We ran SCAN on Re₅As₄ (I4/m) and found that its density of states N(E) averaged over approximately EF ± 0.2 eV is 0.635 states/eV per atom.

We ran vdW-DF-cx on TaNb₃C₂N₂ (I4/mmm) (under biaxial strain of -1% in the (001) plane) and found that its density of states N(E) averaged over approximately EF ± 0.2 eV is 0.409 states/eV per atom.

When Mo₄FeCoB₄ (P4/m) (under biaxial strain of -1% in the (110) plane) is calculated with r2SCAN+rVV10, the density of states N(E) averaged over approximately EF ± 0.2 eV is 0.492 states/eV per atom, the spin polarisation in the vicinity of the Fermi level is -8.47 % and the largest atomic spin magnetic moment is 2.260 Bohr magnetons.

When Ag₃Au₃Sn₂ (R3m) is calculated with PBEsol, the density of states N(E) averaged over approximately EF ± 0.2 eV is 0.272 states/eV per atom.

When Ge7Si (R3) (+2.25% shear strain between [0001] and [1-100]) is calculated with AM05, the density of states N(E) averaged over approximately EF ± 0.2 eV is 0.150 states/eV per atom.

We ran r2SCAN+D3(BJ) on WVS₄ (P6̄m2) and found that its density of states N(E) averaged over approximately EF ± 0.2 eV is 0.141 states/eV per atom, its spin polarisation in the vicinity of the Fermi level is -58.53 % and its largest atomic spin magnetic moment is 0.854 Bohr magnetons.

When AuPd3 (Pm-3m) (on the lattice of AuAg3) is calculated with WC, the density of states N(E) averaged over approximately EF ± 0.2 eV is 1.389 states/eV per atom.

When Co2Ni2PtSi3 (Pm) (on the lattice of Co2Ni2GeSi3) is calculated with RPBE, the density of states N(E) averaged over approximately EF ± 0.2 eV is 0.892 states/eV per atom, the spin polarisation in the vicinity of the Fermi level is -30.02 % and the largest atomic spin magnetic moment is 0.806 Bohr magnetons.

We ran PBE on HfNbCN (P3m1) (constrained to the TaNbCN lattice) and found that its density of states N(E) averaged over approximately EF ± 0.2 eV is 0.630 states/eV per atom and its mean Fermi velocity ⟨vF⟩ is 3.092 10⁵ m/s.

We ran PBEsol on TiCuRu₂ (R3m) and found that its density of states N(E) averaged over approximately EF ± 0.2 eV is 1.297 states/eV per atom, its direction-averaged Drude plasma frequency is 5.184 eV, its ωp (basal plane) is 5.808 eV, its Drude plasma frequency for light polarized along c is 3.630 eV, its (ρλ)_avg over directions is 6.861 10⁻¹⁶ Ω m² and its basal-plane resistivity scaling figure of merit (ρ0λ) is 5.626 10⁻¹⁶ Ω m².

When vanadium(IV) oxide(R) is calculated with LDA, the density of states N(E) averaged over approximately EF ± 0.2 eV is 0.740 states/eV per atom, the spin polarisation in the vicinity of the Fermi level is 33.40 % and the largest atomic spin magnetic moment is 0.632 Bohr magnetons.

When hcp cobalt metal ((0001) plane strained biaxially by +1.6%, remaining dimensions unchanged) is calculated with PBE, the density of states N(E) averaged over approximately EF ± 0.2 eV is 0.901 states/eV per atom, the mean Fermi velocity ⟨vF⟩ is 3.265 10⁵ m/s, the spin polarisation in the vicinity of the Fermi level is -65.49 %, the largest atomic spin magnetic moment is 1.701 Bohr magnetons and the mean in-plane stress σ∥ (positive = tensile) is 7.403 GPa. In the lab, unstrained Co (P63/mmc) shows an ordered moment of 1.71 μB (powder, for Co).

We ran PBEsol on Ti₄VCN₄ (Immm) (under biaxial strain of +0.8% in the (001) plane) and found that its density of states N(E) averaged over approximately EF ± 0.2 eV is 0.466 states/eV per atom, its strain energy Es is 2.296 meV per atom and its mean in-plane stress σ∥ (positive = tensile) is 4.953 GPa.

When PdAu4 (C2/m) (-1.5% biaxial strain in the (010) plane) is calculated with PBEsol (remark: doubtful: the k-mesh, or the interpolation on it, may be too coarse), the density of states N(E) averaged over approximately EF ± 0.2 eV is 0.295 states/eV per atom.

When Al₂Rh (P4/mmm) (constrained to the Al₂Cu lattice) is calculated with WC, the density of states N(E) averaged over approximately EF ± 0.2 eV is 0.429 states/eV per atom and the mean Fermi velocity ⟨vF⟩ is 7.190 10⁵ m/s.

We ran PBEsol on HfNb₂N₃ (I4/mmm) (uniaxially strained by -2% along [001]) and found that its density of states N(E) averaged over approximately EF ± 0.2 eV is 0.371 states/eV per atom, its strain energy Es is 8.391 meV per atom and its uniaxial stress σ (positive in tension) is -12.63 GPa.

We ran r²SCAN on VWGe2Si2 (P4/mmm) (+2% biaxial strain in the (001) plane) and found that its density of states N(E) averaged over approximately EF ± 0.2 eV is 0.334 states/eV per atom, its strain energy Es is 13.13 meV per atom and its mean in-plane stress σ∥ (positive = tensile) is 7.567 GPa.

When PdPtTe2 (P-3m1) is calculated with RPBE, the density of states N(E) averaged over approximately EF ± 0.2 eV is 0.518 states/eV per atom and the mean Fermi velocity ⟨vF⟩ is 5.578 10⁵ m/s.

When CoZnOSe (P3m1) is calculated with PBE+U, the density of states N(E) averaged over approximately EF ± 0.2 eV is 0.178 states/eV per atom, the mean Fermi velocity ⟨vF⟩ is 2.019 10⁵ m/s, the spin polarisation in the vicinity of the Fermi level is -44.09 % and the largest atomic spin magnetic moment is 2.576 Bohr magnetons.

When InAlAsSb (Pmm2) (constrained to the InAlPSb lattice) is calculated with PBEsol, the density of states N(E) averaged over approximately EF ± 0.2 eV is 0.375 states/eV per atom.

When PdAu₂In₃ (R3m) (at 8 GPa) is calculated with r²SCAN, the density of states N(E) averaged over approximately EF ± 0.2 eV is 0.346 states/eV per atom.

When CsCl-type RhMg is calculated with PBE, the density of states N(E) averaged over approximately EF ± 0.2 eV is 0.868 states/eV per atom.

When tungsten mononitride (WN) (P6₃/mmc) is calculated with PBEsol, the density of states N(E) averaged over approximately EF ± 0.2 eV is 0.631 states/eV per atom, the mean Fermi velocity ⟨vF⟩ is 4.688 10⁵ m/s, the arithmetic mean of the Voigt and Reuss shear moduli is 116.7 GPa, the VRH Young's modulus is 318.6 GPa, the energy difference ΔE with respect to the wurtzite phase is 186.1 meV per atom and the Hill-averaged Poisson ratio is 0.365. In the lab, WN (phase not stated) shows a Young's modulus of 390 GPa (single crystal).

We ran PBEsol on TaSbCl (P3m1) and found that its density of states N(E) averaged over approximately EF ± 0.2 eV is 0.431 states/eV per atom and its mean Fermi velocity ⟨vF⟩ is 5.272 10⁵ m/s.